Computed values

We ran PBE on the (010) surface of HfAgRbTe3 (space group P21/m) (12.5 Å film) and found that its theoretical band gap is 1.1 eV. When vanadium at the tin position in SnGe2O6 (space group C2/c) (1 in 4) is calculated with PBE0+D3(BJ)-ATM (remark: doubtful), the theoretical widest gap near the Fermi level is 3.778 eV. We ran optB88-vdW on MoWTaP3 (space group P3m1) and found that its density of states within about 0.4 eV of the Fermi level is 0.417 states/eV per atom. When CdPbTe2 (space group R-3m) is calculated with optB86b-vdW (remark: doubtful), the density of states within about 0.4 eV of the Fermi level is 0.144 states/eV per atom. When the (11-20) surface of PtCoSi4 (space group R-3m) (3.9 Å film) is calculated with PBE, the work function is 4.8 eV. When In2ZnTe4 (space group I-42m) is calculated with PBE (remark: doubtful: it includes the strain energy of another functional's geometry), the energy of formation is -0.4 eV/atom. When the (10-11) surface of TiO2 (space group P3121) (3.9 Å film) is calculated with LDA+U, the ionization energy is 7.5 eV. Experimentally, TiO2 (phase not stated) has an ionisation energy of 7.3 eV. When the (11-20) surface of MgZnO2 (space group R3m) (9.7 Å film) is calculated with PBE, the electron affinity is 3.6 eV. We ran PBE on ordered Sn0.5Ge0.5Se0.5Te0.5 (space group R3m) and found that its mean electron mass is 0.34 m_e. When a neutral vacant oxygen site (VO) (site 5 of 6) in ordered Ga1.5Al0.5O3 (space group Cm) (30-atom cell, from the pure elements) is calculated with PBE (remark: doubtful: it includes the strain energy of another functional's geometry), the defect formation energy is 3.6 eV. When the (010) surface of RbBSe3 (space group P21/c) (6.1 Å film) is calculated with MS2 (remark: doubtful: it includes the strain energy of another functional's geometry), the surface energy is 0.1 J/m2. When the (11-20) surface of ScKO2 (space group R-3m) (9.6 Å film) is calculated with PBEsol, the electron affinity is 1.1 eV. We ran HSE06@PBE on a two-dimensional crystal of ordered In0.5Ga0.5S0.5Se0.5 (space group P63mc) (1 layer) (remark: doubtful) and found that its electron affinity is 4.2 eV. We ran r2SCAN on Au substituting for Pt in PtPdNi2Si4 (space group Pm) (1 in 4) (remark: doubtful: it includes the strain energy of another functional's geometry) and found that its substitution energy is 2.1 eV. We ran PET-OMat-S (machine-learned potential) on WSiGe (space group Pmmn) and found that its volume is 15 Å³/atom. We ran CHGNet 0.3.0 (machine-learned potential) on the (0001) surface of SnMn3 (space group P63/mmc) (8.5 Å film) and found that its surface energy is 1.1 J/m2. We ran PBE on the (100) surface of NiPd (space group C2/m) (17.4 Å film) and found that its surface energy is 1.5 J/m2. When neutral antisite antimony on the gallium sublattice (SbGa) (next to 1 As and 3 Sb) in ordered GaAs0.5Sb0.5 (space group P3m1) (36-atom cell) is calculated with mBJ (remark: doubtful: the moment doesn't fit the electron count, so bands are partly filled on this k-mesh), the net spin moment of the cell is 0.500 μB and the largest spin moment on one atom is 0.060 μB. When bismuth at the selenium position (BiSe) (site 2 of 3) in ordered In0.25Ga0.75Te0.25Se0.75 (space group P3m1) (8.33% Bi) is calculated with PBE+D3(BJ) (remark: doubtful), the net spin moment of the cell is 0.414 μB and the largest spin moment on one atom is 0.041 μB. We ran rev-vdW-DF2 on a sheet of PbSnNF (space group Pmm2) (2 layers) and found that its theoretical band gap is 0.0 eV. We ran LDA on the (110) surface of CaF2-type CoSi2 (7.5 Å film) (remark: doubtful: it includes the strain energy of another functional's geometry) and found that its surface energy is 2.1 J/m2. When α-ZrNBr is calculated with LDA, the volume is 20 Å³/atom. As measured, it has a volume of 21.37 Å³/atom (diffraction). When hexagonal BaVS3 (space group P63/mmc) is calculated with SevenNet-0 (machine-learned potential), the volume is 22 Å³/atom. In the lab, it shows a volume of 22.06 Å³/atom (diffraction). We ran rev-vdW-DF2 on ordered Hf0.5Ti0.5SnS2.5Se1.5 (space group Pm) and found that its volume is 23 Å³/atom. We ran r²SCAN+rVV10 on Na substituting for Sr in SrZrO3 (space group Pnma) (25% Na) and found that its net spin moment of the cell is 1 μB and its largest spin moment on one atom is 0.133 μB. We ran PBEsol on the (11-20) surface of GaHgScO4 (space group R3m) (6.7 Å film) and found that its theoretical smallest direct gap is 1.746 eV. We ran HSE06 on the (010) surface of GeSc2SeTe3 (space group Imm2) (8.7 Å film) and found that its ionization energy is 4.7 eV. We ran PET-OMAD-S+D3(BJ) (machine-learned potential) on tin at the gallium position (SnGa) in Ga4AsN3 (space group P-43m) (1 in 16) and found that its substitution energy is 1.0 eV. When Al3Sb2P (space group I-4m2) is calculated with PBE, the theoretical smallest direct gap is 0.816 eV. We ran PBE0@PBE on a two-dimensional crystal of AlOF (space group Pmmn) (2 layers) and found that its electron affinity is 1.5 eV. When neutral antisite cadmium on the zinc sublattice (CdZn) in ordered Cd0.5Mg0.25Zn0.25S0.75Te0.25 (space group Pm) (32-atom cell, from the pure elements) is calculated with r²SCAN+SOC (remark: doubtful: it includes the strain energy of another functional's geometry), the defect formation energy is 0.4 eV. We ran LDA on a two-dimensional crystal of 1T-HfS2 (space group P-3m1) (2 layers) and found that its cleavage energy is 0.2 J/m2.